r²SCAN run on rhombohedral PbGe4 (lead germanide) (R-3m, #166), on the lattice of SnGe4 finished: mean distance to the nearest neighbour = 2.492 Å, mean distance from the Pb site to its 4 nearest neighbours = 2.818 Å
HSE run on tetragonal Pd4InSn2Sb (palladium indium tin antimonide) (I4/mmm, #139) finished: calculated band gap = 0.00 eV
GGA-PBEsol run on rhombohedral BaCrFeP2O8 (R3, #146) finished: net magnetic moment = 0.46 μB/atom
EAM (force field) run on hexagonal intermetallic AgZrPd2 (P6_3/mmc, #194) finished: volume = 18.4 Å³/atom
B1WC run on trigonal silicon carbide (P3m1, #156), +2% uniaxial strain along [1-100], other dimensions held finished: onset of strong absorption (10 per μm) = 5.621 eV, reflectance at 589 nm = 19.20 %, refractive index at 589 nm = 2.560, extinction coefficient at 589 nm = 0.000, refractive index at 193 nm = 3.849, extinction coefficient at 193 nm = 0.653; vs lab value: unstrained SiC (α, P63mc): refractive index = 2.55
r²SCAN+rVV10 run on tetragonal tantalum phosphide (I4_1md, #109), -2% uniaxial strain along [001] finished: volume = 15.5 Å³/atom
rVV10 run on rhombohedral Sr3Bi2Se4Te2 (R-3m, #166), on the lattice of Sr3Bi2S4Te2 finished: elastic constant C33 = 81.01 GPa, elastic constant C44 = 44.64 GPa, Poisson's ratio (Hill average) = 0.286
GGA-PBEsol run on Cd2Hg4S3Se3 (Cm), -2.4% biaxial strain in the (100) plane finished: volume = 26.6 Å³/atom
HSE run on hexagonal YTaN2 (yttrium tantalum nitride) (P6_3/mmc, #194) finished: calculated band gap = 0.00 eV
r²SCAN+D3(BJ) run on monoclinic HfZr3S3Se5 (Cm, #8), at 8 GPa finished: volume = 21.1 Å³/atom
r²SCAN run on PuRh3 (Pm-3m), +3.6% biaxial strain in the (111) plane finished: volume = 16.2 Å³/atom; vs lab value: unstrained PuRh3 (Pm-3m): volume = 16.51 Å³/atom (diffraction)
HSE run on orthorhombic magnesium tetraboride (Pnma, #62), +3.6% biaxial strain in the (001) plane finished: mean electron effective mass = 0.44 m_e
PET-OMAD-S (machine-learned potential) run on monoclinic TiMo2Si3Ge3 (C2, #5) finished: volume = 14.2 Å³/atom
PBEsol+D3(BJ) run on tetragonal CeCu2Si2 (cerium copper silicide) (I4/mmm, #139), at 12 GPa finished: calculated band gap = 0.00 eV; vs lab value: CeCu2Si2 (I4/mmm) at ambient pressure: band gap = 0 eV (a metal, no gap)
GGA-PBEsol run on orthorhombic nickel selenite (Pnma, #62), -1.5% biaxial strain in the (001) plane (remark: not the ground state; doubtful) finished: mean electron effective mass = 1.89 m_e
GGA-PBEsol run on tetragonal CsNa2AsO4 (I-42m, #121) (remark: without LO-TO splitting) finished: highest zone-center phonon frequency = 768 cm-1